| formula | space group | functional | formation energy [eV per atom] | experiment |
|---|---|---|---|---|
| La2CI2 | P-3m1 | r2SCAN+rVV10 | -1.10 | - |
| ReSr2LiN4 | #11 | r2SCAN | -1.02 | - |
| B2 RuHf | #221 | r2SCAN | -0.86 | formation enthalpy -183.6 kJ/mol (calorimetry) |
| Be11Cu6Zr2 | #166 | r2SCAN | -0.21 | - |
| Si3H7O2(OH) | P1 | r2SCAN+D4 | -0.87 | - |
| Sn3SrCs4Se9 | #146 | r2SCAN+rVV10 | -1.16 | - |
| VLaN2 | #123 | PBE | -1.14 | - |
| strontium chlorite | #68 | r2SCAN | -0.94 | - |
| nickel orthotellurate | #1 | r2SCAN+U | -1.23 | Ni3TeO6 (R3): formation enthalpy -1.311 eV/atom (powder, 298 K, transpiration vapour pressure) |
| V3O5F | Pmn21 | r2SCAN+U+rVV10 | -2.61 | - |
| Cr2MnKTe3 | #11 | PBE | -0.35 | - |
| LaRhB | P63/mmc | PBE | -0.47 | - |
| NbKBr6 | #216 | r2SCAN | -1.27 | - |
| Sr2(CN2)Cl2 | C2/m | PBE | -1.60 | - |
| MnFe3B | Pbcm | r2SCAN | -0.09 | - |
| holmium oxide | #167 | optB86b-vdW | -3.75 | Ho2O3 (body-centred cubic, Ia-3): formation enthalpy -449.5 kcal/mol (298.15 K) |
| RbKF4 | P4/nbm | PBE0 | -1.83 | - |
| AgLi3C4 | #155 | r2SCAN | 0.23 | - |
| Mg3Tb | #225 | PBE | -0.09 | - |
| Ag7V2O2Br9 | Immm | r2SCAN+U+rVV10 | -0.80 | - |
| GeAsS | #164 | r2SCAN+D4 | -0.17 | - |
| InMgSc | #65 | r2SCAN | -0.35 | - |
| NbReSi | Ima2 | r2SCAN | -0.57 | - |
| Au3Rb2 | #71 | r2SCAN | -0.34 | - |
| Li2KAs | #59 | PBE | -0.60 | - |
| AlLiSiS4 | #82 | HSE06 | -1.11 | - |
| PtBa | #194 | PBE | -0.80 | - |
| TaKN2 | #19 | r2SCAN+rVV10 | -1.14 | - |
| manganese(III) oxide | #12 | r2SCAN+U | -1.93 | Mn2O3 (cubic, Ia-3): formation enthalpy -959 kJ/mol |
| cobalt ultraphosphate | #14 | r2SCAN+U | -2.24 | - |
| TlP4Cl | #11 | r2SCAN+rVV10 | -0.35 | - |
| Ba3SiTeS4 | #62 | HSEsol | -1.86 | - |